{"compound": "SnCsP", "space_group": "R3m, No. 160", "method": "DFT (PBEsol)", "K_0 [GPa]": 29}
{"compound": "cubic AlN", "space_group": "F-43m, No. 216", "system": "uniaxial strain ∥ [001]: +4.5%", "method": "PET-MAD-S 1.6 (machine-learned potential)", "atomic volume [Å3/atom]": 10.6, "experimental value": "unstrained AlN (P63mc): volume 10.43 Å³/atom (diffraction)"}
{"compound": "HgRh2Nb", "space_group": "I4/mmm, No. 139", "system": "-1% biaxial strain parallel to (001)", "method": "DFT (r2SCAN)", "lowest Γ-point phonon frequency excluding acoustic modes (imaginary reported as negative) [cm^-1]": 95.87}
{"compound": "Cu2FeCd3O6", "space_group": "C2/m, No. 12", "method": "DFT (PBEsol)", "density of states within about 0.4 eV of the Fermi energy [states/eV per atom]": 0.241, "spin polarization near the Fermi level [%]": -42.29, "maximum spin magnetic moment on a single atom [Bohr magnetons]": 2.595}
{"compound": "ordered In0.75Ga0.25P0.75As0.25", "space_group": "Pm, No. 6", "system": "-2.25% biaxial strain parallel to (001)", "method": "hybrid DFT (HSE06)", "theoretical minimum direct band gap [eV]": 1.235, "strain energy per atom [meV atom⁻¹]": 11.30, "mean biaxial stress (tension positive) [GPa]": -3.272}
{"compound": "Rb2Cs4OTe2", "space_group": "C2/m, No. 12", "method": "DFT (PBEsol)", "S-wave velocity of the polycrystalline material [km s⁻¹]": 1.318, "Debye temperature (elastic) [K]": 128.6}
{"compound": "SnAgY", "space_group": "P-6m2, No. 187", "method": "HSEsol+SOC", "theoretical bandgap energy [eV]": 0.00}
{"compound": "TiSi2-type Al2Ru", "system": "uniaxial strain ∥ [010]: -0.75%", "method": "DFT (LDA)", "strain energy per atom [meV atom⁻¹]": 0.768, "uniaxial tensile stress (negative in compression) [GPa]": -2.470}
{"compound": "Cd2MgSeSTe", "space_group": "Cm, No. 8", "method": "DFT (r2SCAN)", "atomic volume [Å3/atom]": 28.8}
{"compound": "LaCo2B2", "space_group": "I4/mmm", "system": "-3% biaxial strain in the (001) plane", "method": "DFT (r2SCAN)", "c-axis resistivity–mean free path product [10⁻¹⁶ Ω m²]": 12.09, "strain energy per atom [meV atom⁻¹]": 24.50, "mean biaxial stress (tension positive) [GPa]": -9.612}
{"compound": "SnLaSbSe6", "space_group": "P312, No. 149", "method": "DFT (r2SCAN)", "remark": "without LO-TO splitting", "highest-frequency Γ mode without LO–TO splitting [cm^-1]": 209}
{"compound": "ordered Mg0.75Cd0.25", "space_group": "Fm-3m, No. 225", "method": "SOGGA", "atomic volume [Å3/atom]": 21.2}